DFT results

Co3 Mn3 Sn2 (Amm2, no. 38), -3% isotropic strain within the (001) plane by DFT-PBEsol -> density of electronic states g(E) within roughly 0.2 eV on either side of the Fermi level 1.234 states/eV per atom, DOS spin polarization near E$_F$ -32.59 %, largest atomic spin magnetic moment 2.188 Bohr magnetons
Mg1 Pb2 S2 Se1 (P$\bar{3}$m1, no. 164), with the lattice vectors of Pb$_2$CdS$_2$Se by DFT-PBEsol -> average nearest-neighbour interatomic distance 2.858 Å, mean Mg-site bond distance (CN = 6) 2.725 Å
Cr6FeNi (Pm-3) by DFT-r2SCAN -> total magnetic moment per atom 0.48 Bohr magnetons per atom
InSe, sheet by DFT-PBE -> formation enthalpy -0.54 eV per atom
C2 Hf1 Si1 (P6$_3$mc, no. 186), -2.25% isotropic strain within the (0001) plane by DFT-PBEsol -> a-axis length 3.269 Å, unit cell dimension c 10.93 Å, mass per unit volume 7.569 g/cm³, average nearest-neighbour interatomic distance 1.936 Å, shortest bond length from C to its first coordination sphere 1.860 Å, first-shell C bond distance (max.) 2.233 Å
SiGe (R-3m) by MS2 -> atomic volume 21.4 Å³ per atom
MgZn3O4 (Amm2), -2.4% biaxial strain in the (010) plane by PBE+D3(BJ) -> direction-averaged hole mass m$_h$ (harmonic mean) 0.660 m_e, strain energy 9.257 meV/atom, average of the two in-plane principal stresses (tension taken as positive) -5.046 GPa
cubic zirconium dioxide (Fm$\bar{3}$m, no. 225) by r2SCAN+rVV10 -> atomic volume 10.9 Å³ per atom [lab value: volume 11.34 Å³/atom (diffraction)]
Ga6 N5 P1 (P31m, no. 157), +0.5% isotropic strain within the (0001) plane by DFT-PBEsol -> perpendicular strain ε$_⊥$ along the (0001) normal -0.239 %
Ni3Cu3Sn2 (R-3m), at 5 GPa by DFT-PBE -> relative change in volume ΔV/V$_0$ -3.312 %
Cu2 Ga1 In1 O4 (P2/m, no. 10) by MACE-MPA-0+D3(BJ) (machine-learned potential) -> arithmetic mean of the Voigt and Reuss shear moduli 45.05 GPa, aggregate Young's modulus Y (VRH) 121.6 GPa, ν$_H$ 0.349, v$_L$ (polycrystal) 5.607 km s⁻¹, transverse wave speed c$_T$ in a polycrystalline solid 2.698 km s⁻¹, θ$_D$ from elastic constants 388.1 K
Ca1 Li1 N1 (Pnma, no. 62), -1% isotropic strain within the (001) plane by vdW-DF -> strain energy 1.306 meV/atom, average of the two in-plane principal stresses (tension taken as positive) -1.420 GPa
Na2MoO4 (Fd-3m), +0.5% uniaxial strain along [001] by DFT-PBEsol -> direction-averaged hole mass m$_h$ (harmonic mean) 6.234 m_e, strain energy 0.035 meV/atom, axial stress under uniaxial loading (tensile positive) 0.422 GPa
Ge1 O8 Si1 Zr2 (I$\bar{4}$, no. 82), -1.2% [001] uniaxial strain by DFT-PBEsol -> strain energy 1.351 meV/atom, axial stress under uniaxial loading (tensile positive) -3.277 GPa
B2 N1 P1 (P$\bar{6}$m2, no. 187), P = 3 GPa by r2SCAN+D3(BJ) -> atomic volume 12.1 Å³ per atom
Al2 Ga1 In1 N6 Sc2 (C2, no. 5), P = 8 GPa by DFT-PBEsol -> first-shell Ga bond distance (max.) 2.263 Å, relative change in volume ΔV/V$_0$ -3.398 %